DFT results

Calculations on PrVO4 (I41/amd) with DFT-HSE06 (remark: 4f levels left out) yield a theoretical minimum vertical gap between the valence and conduction bands of 4.53 eV. As measured, it has a band gap of 3.06 eV (optical absorption). Calculations on a neutral oxygen vacancy (V_O) in NiCr₃Ru₄(BO₃)₈ (R3̄, no. 148) (O-rich conditions) with DFT-r2SCAN yield a formation energy of 5.19 eV. With r²SCAN+rVV10, we obtain for RbBa₂BiO (P4/mmm, no. 123) a theoretical band gap Eg of 0.33 eV. Calculations on CeFe₂P₂ (I4/mmm, no. 139) with DFT-PBEsol yield a crystallographic density Dx of 7.36 g/cm³ and a D(EF) of 0.72 per eV per atom. Calculations on Ca₂SnTe₃ (I4/mmm, no. 139) with DD-RSH-CAM with spin-orbit coupling yield a theoretical bandgap difference (lowest direct − fundamental, DD-RSH-CAM) of 0.00 eV. With DFT-r2SCAN, we obtain for CaLaScHfO₆ (Pc, no. 7) a shear modulus G of 89 GPa and a Young's modulus E of 228 GPa. Calculations on a (0001)-oriented surface of GeSi₄H₂ (P3̄m1, no. 164) with r²SCAN+D4 yield a surface energy of 0.08 J/m^2. Calculations on ZnBeO2 (Pmc21) with DFT-r2SCAN yield a mean atomic volume of 9.1 Å3/atom. With DFT-r2SCAN, we obtain for Ga₂Mo₃O₁₂ (Pbcn, no. 60) a mean atomic volume of 15.9 Å3/atom. Calculations on Ta₂Ir₅Pd (P4/mmm, no. 123) with DFT-r2SCAN yield a shear modulus G of 196 GPa and a Young's modulus E of 491 GPa. Calculations on Zn₂TiGe₂O₈ (Cmc2₁, no. 36) with DFT-r2SCAN yield a bulk modulus K of 175 GPa. Calculations on HfCu (P4/nmm, no. 129) with RPA on RPBE's orbitals, for PBEsol's lowest face yield a RPA surface energy of 1.93 J/m^2. Calculations on InAl₂As₃ (Cmc2₁, no. 36) with DFT-r2SCAN yield a hole effective mass in the heaviest direction of 1.09 m₀, a splitting between the top two valence bands at the VBM of 0.01 eV, a minimum energy spacing between the highest and second-highest valence bands near the band edge of 0.00 eV and a magnitude of the exchange splitting of the valence band edge of 0.00 eV. Calculations on titanite-type CaSi2O5 (C2/c) (element: Si) with r²SCAN, initial state alone yield an average silicon 2p3/2 XPS binding energy (initial-state estimate) of 98.44 eV and a range of initial-state Si 2p3/2 binding energies across sites of 1.03 eV. Calculations on (H₃O)NH₄Ge₂I₆ (R3, no. 146) with a search for surface states (r²SCAN+rVV10) (remark: may differ on a face or cut of like energy) yield a semilocal-DFT surface bandgap of 1.45 eV. With DFT-r2SCAN, we obtain for BaNb₂O₃(PO₄)₂ (R3̄m, no. 166) a mean atomic volume of 14.7 Å3/atom. With r²SCAN+rVV10, we obtain for RbGaC₉Te₂ (C2/m, no. 12) a magnetization M of 0.00 μB/atom. Calculations on TaW₁₇MoS₃₅ (Cm, no. 8) with r²SCAN+rVV10 yield a magnetization M of 0.00 μB/atom. With DFT-r2SCAN, we obtain for Tl₂HfO₃ (F4̄3m, no. 216) a shear modulus G of 10 GPa and a Young's modulus E of 27 GPa. Calculations on ScTaCo₂Sb₂ (I4̄2d, no. 122) with DFT-HSE06 yield a theoretical minimum vertical gap between the valence and conduction bands of 1.54 eV. With DFT-r2SCAN, we obtain for Na₂Gd₂HfSi₃O₁₂ (Ibca, no. 73) a mean atomic volume of 12.1 Å3/atom. With r²SCAN+rVV10, we obtain for In₈CAs₇HS₃₁ (P1, no. 1) a magnetization M of 0.00 μB/atom. With DFT-r2SCAN, we obtain for Tl₂TaF₇ (P2₁/c, no. 14) a formation energy from the elements of -2.97 eV/atom. With DFT-r2SCAN, we obtain for AlN (P4₂/mnm, no. 136) a bulk modulus K of 199 GPa. Measurements on AlN (wurtzite, P63mc) find a bulk modulus of 207.9 GPa.